First-principles data

PBEsol predicts that the (10-10) surface of InSbSe2 (R-3m) (4.8 Å film) has an avg. NN distance rNN of 2.681 Å, a slab thickness between the outermost nuclei of 4.171 Å and a smallest interatomic separation of 2.552 Å.

HSE06+D3(BJ) predicts that a neutral Se vacancy (site 3 of 3) in HfTaSe3Te (P3m1) (24-atom cell, from the pure elements) (remark: doubtful: it includes the strain energy of another functional's geometry) has a defect formation energy of 4.11 eV.

PBEsol predicts that a (110)-oriented Heusler MnFe2Ge surface (7.9 Å thin film) (remark: doubtful) has a work function Φ of 4.73 eV.

r²SCAN gives Ba4Mo2S7O (C2/m) a density of states within about 0.4 eV of the Fermi energy of 0.419 states/eV per atom and an energy of mixing ΔE_mix (reference states: Ba2MoO4 and Ba2MoS4, both in space group I4/mmm) of -8.717 meV per atom.

TM predicts that a tin atom occupying an indium lattice site in Hf3Fe2In3 (P31m) (1 out of 9) has a density of states within about 0.4 eV of the Fermi energy of 0.739 states/eV per atom.

r²SCAN predicts that LuCrO4 (I41/amd) has a lattice parameter a of 7.002 Å and a lattice parameter c of 6.169 Å. In the lab, it shows a = 7.027, c = 6.2 Å (diffraction).

SCAN+rVV10 gives a gallium atom occupying a silicon lattice site (site 4 of 5) in Sn7Si5 (Pm) (1 out of 10) a theoretical electronic gap between occupied and empty levels of 0.000 eV.

r²SCAN gives a cadmium atom occupying a vanadium lattice site in D022 vanadium trialuminide (1 out of 9) a lattice parameter a of 3.796 Å, a lattice parameter c of 8.213 Å, a mean dopant–neighbour distance over the 12 closest atoms of 2.834 Å and a volume change per atom of 2.432 %.

SG4 predicts that Y2Ag2Ga3 (C2/m) has an E_f of -0.50 eV/atom.

r²SCAN predicts that Cu substituting for Co in BaGd2CoO5 (Immm) (1 in 4) (remark: doubtful) has a density of states within about 0.4 eV of the Fermi energy of 0.074 states/eV per atom, a spin polarization P close to the Fermi level of 4.30 %, a net magnetic moment of the simulation cell (spin only) of 64.05 μ_B and a maximum spin magnetic moment on a single atom of 6.924 μ_B.

PBEsol gives a neutral titanium vacancy defect in a sheet of Ti2CF2 (cell size N_atoms = 45) (remark: doubtful) a work function Φ of 5.26 eV.

r²SCAN predicts that a (100)-oriented BaAg2SiS2Te2 surface (C2) (7.1 Å thin film) has a theoretical energy band gap of 2.20 eV.

HSE06 predicts that a neutral aluminum vacancy defect (next to 6 Al, 1 Ir and 6 Pd) in IrPd3Al4 (R3) (32-atom simulation cell, with respect to the elemental phases) (remark: doubtful: it includes the strain energy of another functional's geometry) has a defect formation energy of 2.95 eV.

PET-OMat-S (machine-learned potential) gives a (010)-oriented NiGeP3 surface (Cc) (21.1 Å thin film) a surface energy per unit area of 0.72 J m⁻².

sX-LDA predicts that a (010)-oriented Ba2GeBi2 surface (C2/m) (9.2 Å thin film) (remark: doubtful: the gap is so narrow that the bands may be crossed or inverted) has a theoretical direct gap Eg,dir of 0.201 eV.

r²SCAN+SOC predicts that an indium atom occupying a scandium lattice site (14-fold site) in Sc3Se (Pnma) (1 out of 24) has a density of states within about 0.4 eV of the Fermi energy of 0.889 states/eV per atom.

LDA gives a (110)-oriented FeZn2 surface (I4/mmm) (7.3 Å thin film) a theoretical energy band gap of 0.00 eV.

r²SCAN+D3(BJ)-ATM gives SrCaO2 (P4/mmm) a cell volume per atom of 15.4 A^3/atom.

DD-r²SCANH predicts that ZnCd3Ta2N6 (C2/m) has a theoretical energy band gap of 2.00 eV.

HSE06 predicts that neutral antisite gallium on the aluminum sublattice (site 1 of 2) in Ga2Al2B3P7 (Cm) (cell size N_atoms = 42) has a theoretical largest spacing between adjacent energy levels near the Fermi level of 1.310 eV and a theoretical electronic gap between occupied and empty levels of 1.310 eV.

r²SCAN+SOC gives the (110) surface of MnP-type PtGe (Pnma) (4.7 Å film) (remark: doubtful: it includes the strain energy of another functional's geometry) a surface energy per unit area of 1.20 J m⁻².

r²SCAN+rVV10 gives Ag substituting for Cu in ZrCuGe (P4/nmm) (1 in 8) a ΔE_sub of 0.73 eV.

PBEsol gives the neutral oxygen self-interstitial in Ba3Sc2ZrO9 (P-3m1) (cell size N_atoms = 30) a density of states within about 0.4 eV of the Fermi energy of 0.738 states/eV per atom.

PBEsol gives a (110)-oriented TiV4Pt5 surface (P4/mmm) (7.6 Å thin film) a density of states within about 0.2 eV of the Fermi energy of 1.302 states/eV per atom.

MGGAC predicts that CsH2AsO4 (Fdd2) (remark: doubtful) has a directionally averaged hole effective mass (harmonic mean) of 7.056 m₀.

HSE06 predicts that a (100)-oriented CsCdInP2 surface (C2/m) (13.7 Å thin film) has a surface energy per unit area of 0.23 J m⁻².

PBEsol predicts that a neutral tin vacancy defect in CsRbSn2O3 (R-3m) (28-atom simulation cell, with respect to the elemental phases) (remark: doubtful) has a defect formation energy of 4.13 eV.

HSE06+D3(BJ) gives a lanthanum atom occupying an yttrium lattice site (site 2 of 2) in YHBrI (P-6m2) (1 out of 8) a theoretical largest spacing between adjacent energy levels near the Fermi level of 3.951 eV and a theoretical electronic gap between occupied and empty levels of 3.951 eV.

r²SCAN gives neutral antisite iridium on the gallium sublattice (13-fold site) in SrIrRh2Ga4 (R-3m) (cell size N_atoms = 32) an avg. 1NN radial relaxation around the defect (+ outward, − inward) of -0.015 Å and a maximum atomic displacement in the host lattice of 0.226 Å.

r²SCAN-L gives FeIr5In4 (P4/mmm) a density of states within about 0.2 eV of the Fermi energy of 0.398 states/eV per atom, a spin polarization P close to the Fermi level of -14.80 % and a maximum spin magnetic moment on a single atom of 3.104 μ_B.

HISS gives a neutral silicon vacancy defect (site 1 of 7) in Sn3Si7 (Imm2) (cell size N_atoms = 30) a density of states within about 0.4 eV of the Fermi energy of 0.157 states/eV per atom.

HSE06 gives neutral antisite arsenic on the palladium sublattice (site 2 of 3) in La2Pd4As3P (P-4m2) (40-atom simulation cell, with respect to the elemental phases) (remark: doubtful: it includes the strain energy of another functional's geometry) a defect formation energy of 2.02 eV.